Simulation summary

tetragonal PtCoFe [I4mm, no. 107]
functional: r2SCAN
total magnetic moment per atom: 1.71 μB/atom

orthorhombic Ni3Pt3Mn2 [Pmmm, no. 47]
functional: PBEsol
total magnetic moment per atom: 1.13 μB/atom

Fe2Sb2PS [Pm]
functional: LDA
total magnetic moment per atom: 0.18 μB/atom

trigonal CoMnAg2O4 [P-3m1, no. 164], superlattice, 1/1 stacking
functional: PBE+U
remark: doubtful: the run may have ended in a false, metastable or unconverged electronic or spin state
total magnetic moment per atom: 0.97 μB/atom

hexagonal Co6MoW [P-6m2, no. 187]
functional: LDA
total magnetic moment per atom: 0.11 μB/atom

orthorhombic BiCuNiMn2Sb [Pmm2, no. 25], superlattice, 1/1 stacking
functional: SCAN
total magnetic moment per atom: 1.50 μB/atom

trigonal PdNiCo2Fe2 [P3m1, no. 156], superlattice, 1/1 stacking
functional: PW91
total magnetic moment per atom: 1.56 μB/atom

trigonal VMoTe2Se2 [P3m1, no. 156]
functional: LDA
total magnetic moment per atom: 0.11 μB/atom

TiWCo4Al2 [P4/mmm], 1 + 1 superlattice
functional: PBEsol
total magnetic moment per atom: 0.46 μB/atom

tetragonal Co2Al2WTi [P-4m2, no. 115], superlattice, 2/2 stacking
functional: PBE
total magnetic moment per atom: 0.11 μB/atom

FeI2, sheet, two layers, parallel, I over I
functional: rev-vdW-DF2
total magnetic moment per atom: 1.33 μB/atom

trigonal CuNiRh [P3m1, no. 156]
functional: r2SCAN
total magnetic moment per atom: 0.45 μB/atom

rhombohedral SbAsFeGaO6 [R3, no. 146], superlattice, 1/1 stacking
functional: HSE03
remark: not the ground state
total magnetic moment per atom: 0.50 μB/atom

calcite-type ferrous carbonate
functional: PBEsol
total magnetic moment per atom: 0.80 μB/atom

CoBr2, sheet, two layers, parallel, Br over a deeper Br
functional: LDA (VWN)
total magnetic moment per atom: 1.00 μB/atom

PdRuCo8 [P2/c], 2 + 2 superlattice
functional: r2SCAN
total magnetic moment per atom: 1.64 μB/atom

TiVO4 [Pnc2]
functional: WC
total magnetic moment per atom: 0.17 μB/atom

Bi2MnTe4, two-dimensional crystal, parallel bilayer, Te-on-Te stacking
functional: vdW-DF-cx
total magnetic moment per atom: 0.71 μB/atom

CrSe2 (chromium diselenide), two-dimensional crystal
functional: r2SCAN+rVV10
total magnetic moment per atom: 0.78 μB/atom

rhombohedral WMnSrBaO6 [R-3m, no. 166], superlattice, 2/2 stacking
functional: RPBE
total magnetic moment per atom: 0.46 μB/atom

hcp cobalt metal [P63/mmc, no. 194]
functional: PBEsol
total magnetic moment per atom: 1.57 μB/atom
expt.: saturation moment per atom 1.72 μB (single crystal, Magnetization curves down to 2.4 K)

EuCd2SbAs [P3m1], 1 + 1 superlattice
functional: PBE
total magnetic moment per atom: 1.39 μB/atom

Mn2NiCuSb2 [P-4m2]
functional: PBEsol
total magnetic moment per atom: 1.42 μB/atom

Cr2Se2Te, two-dimensional crystal, 2L, twist angle 0°, Te aligned over a subsurface Se atom
functional: rev-vdW-DF2
total magnetic moment per atom: 1.21 μB/atom